First-principles data

Task: estimate the hybrid DFT (HSE06) result for Zr5SiN8 in R-3m.
Answer: calculated bandgap energy 1.76 eV

Q: What does DFT (PBEsol) give for Mg₂Cd₃S₄Se in R3m (biaxial ε_∥ = -0.75%, (101̄0) plane)?
A: The calculated bandgap energy is 1.11 eV.

Q: What does SOGGA give for Si₃C in P3m1?
A: The calculated bandgap energy is 0.00 eV.

Q: What does SOGGA give for ordered W₁.₅Mo₁.₅Rh in P4̄m2?
A: The calculated bandgap energy is 0.00 eV.

Q: What does hybrid DFT (HSE06) give for V₂WTi in Fm3̄m (pressurized to 3 GPa)?
A: The calculated bandgap energy is 0.00 eV.

Task: estimate the LAK result for Zn₃Ge₅ in R3̄m.
Answer: calculated bandgap energy 0.00 eV

Q: What does DD-r²SCANH+SOC give for Ti2SnO6 in P-31m?
A: The calculated bandgap energy is 3.99 eV.

Task: estimate the hybrid DFT (HSE06) result for wurtzite CdS in P6₃mc.
Answer: calculated bandgap energy 1.99 eV
In the lab, CdS (P63mc) shows a band gap of 2.42 eV (hexagonal).

Task: estimate the HISS result for Ir2CuAl4 in R-3m (+1.5% shear strain between [1-100] and [11-20]).
Answer: calculated bandgap energy 0.00 eV

Q: What does hybrid DFT (HSE06) give for FrCs₂I₃F₆ in C2/m?
A: The calculated bandgap energy is 4.02 eV.

Q: What does DD-RSH-CAM give for CsHS in P2₁/m (biaxial ε_∥ = +0.5%, (010) plane)?
A: The calculated bandgap energy is 6.01 eV.

Task: estimate the HISS result for Rb₂Cu₂SSe in Amm2.
Answer: calculated bandgap energy 3.06 eV

Q: What does MN12-SX give for GaAl3P3Sb in Cm (at 4 GPa)?
A: The calculated bandgap energy is 1.12 eV.

Task: estimate the HISS result for Hf₂ZrTiO₈ in I4̄2m.
Answer: calculated bandgap energy 6.02 eV

Q: What does r²SCAN+rVV10 give for Cs₂PbCl₃I in I4mm?
A: The calculated bandgap energy is 2.93 eV.

Q: What does DFT (PBEsol) give for ZnS in P3m1 (biaxial ε_∥ = +2%, (101̄0) plane)?
A: The calculated bandgap energy is 1.87 eV.
In experiments on unstrained ZnS (sphalerite, F-43m), the band gap is 3.6 eV.

Task: estimate the hybrid DFT (HSE06) result for Ni₃Si in Pm3̄m ([110]–[001] shear strain: +6.75%).
Answer: calculated bandgap energy 0.00 eV
In experiments on unstrained Ni3Si (Pm-3m), the band gap is 0 eV (metallic, no gap).

Q: What does LDA (VWN) give for TiV2Mn in Immm?
A: The calculated bandgap energy is 0.00 eV.

Task: estimate the GW (G0W0@r²SCAN) result for N in P1̄ (pressurized to 2 GPa).
Answer: calculated bandgap energy 12.28 eV
Measurements on N2 (Pa-3) find an optical gap of 8.5 eV (film, 6 K, VUV absorption).

Q: What does hybrid DFT (HSE06) give for ordered GeS₁.₅Se₀.₅ in Pm (using the Hf₂S₃Se cell parameters)?
A: The calculated bandgap energy is 1.05 eV.

Task: estimate the hybrid DFT (HSE06) result for Cr₂AlB in P6₃/mmc (+0.8% [112̄0] uniaxial strain).
Answer: calculated bandgap energy 0.00 eV

Q: What does DFT (LDA) give for YRhCoP₂ in I4̄m2 (remark: not the ground state)?
A: The calculated bandgap energy is 0.00 eV.

Q: What does hybrid DFT (HSE06) give for IrGe in Pnma?
A: The calculated bandgap energy is 0.00 eV.
In the lab, it shows a band gap of 0 eV (a metal, no gap).

Task: estimate the WC result for Cu₂CdSiS₂Se₂ in Fmm2 (pressurized to 0.5 GPa).
Answer: calculated bandgap energy 0.64 eV

Q: What does HISS give for Au2P2Se3O in Cm?
A: The calculated bandgap energy is 0.00 eV.

Task: estimate the evGW@r²SCAN result for KAg₂YCl₆ in R3̄.
Answer: calculated bandgap energy 6.47 eV

Task: estimate the hybrid DFT (HSE06) result for AgScMnCl6 in P312 (on the lattice of KScMnCl6).
Answer: calculated bandgap energy 3.99 eV

Task: estimate the DFT (PBEsol) result for HfAl5 in Cmmm (-1% uniaxial strain along [001]).
Answer: calculated bandgap energy 0.00 eV

Task: estimate the hybrid DFT (HSE06) result for MgGa2As2O7 in R32.
Answer: calculated bandgap energy 5.26 eV

Task: estimate the hybrid DFT (HSE06) result for Al₃AsSb₂ in P3̄m1.
Answer: calculated bandgap energy 0.00 eV

Task: estimate the hybrid DFT (HSE06) result for NaAlS₂ in R3m.
Answer: calculated bandgap energy 3.43 eV

Q: What does hybrid DFT (HSE06) give for In₂Al₂P₃As in P4̄m2?
A: The calculated bandgap energy is 1.89 eV.